DFT results

With r2SCAN meta-GGA, we obtain for Hg₅Sm₃ (No. 189) an energy of formation of -0.5 eV per atom.

With r2SCAN meta-GGA, we obtain for Rh₅Sc₂LiB₂ (No. 123) a net moment of 0.0 μB per atom.

Calculations on Th₂BiON (No. 67) with r2SCAN+rVV10 yield a net moment of 0.0 μB per atom.

With r2SCAN meta-GGA, we obtain for CoPaGe (No. 62) a volume of 18 Å³ per atom.

With HSE06 hybrid DFT, we obtain for TlCuTiTe3 (P21/m) a theoretical band gap of 0.5 eV.

With HSE06 hybrid DFT, we obtain for PtCdF₄ (No. 140) a theoretical band gap of 3.0 eV.

Calculations on CrFe₃Li₄O₈ (No. 12) with r2SCAN+U yield a net moment of 0.0 μB per atom.

With r2SCAN+U, we obtain for FeAl3O6 (R32) a volume of 9 Å³ per atom.

Calculations on Ru₂SrO₆ (No. 162) with r2SCAN+rVV10 yield a theoretical band gap of 1.1 eV. Measurements on Ru2SrO6 (P-31m) find a band gap of 0.4 eV (single crystal, 10 K, Ru L3 RIXS).

With HSE06 hybrid DFT, we obtain for RbAuF4 (I4/mcm) a theoretical band gap of 4.7 eV.

Calculations on MoCuRb₂Cl₆ (No. 187) with r2SCAN+rVV10 yield a net moment of 0.0 μB per atom.

Calculations on stannite copper zinc silicon sulfide (No. 121) with HSE06 hybrid DFT yield a theoretical band gap of 2.5 eV. Experimentally, Cu2ZnSiS4 (phase not stated) has an optical gap of 3.25 eV (300 K, unpolarized light, optical absorption).

With diffusion Monte Carlo on cohesion (with LDA's fixed nodes, against r2SCAN), we obtain for AlLiB₁₄ (No. 74) a correction by diffusion Monte Carlo to the cohesive energy of -0.16 eV per atom.

Calculations on GeCH₃F₃ (No. 160) with rev-vdW-DF2 yield a volume of 13 Å³ per atom.

Calculations on Tl2ZnSnSe4 (I-4) with HSEsol yield a theoretical least direct gap of 2.39 eV, a density of 6.55 g/cm³ and an energy above competing phases of 44 meV/atom.

Calculations on CaNi4P3 (P4/mmm) with r2SCAN meta-GGA yield a volume of 13 Å³ per atom.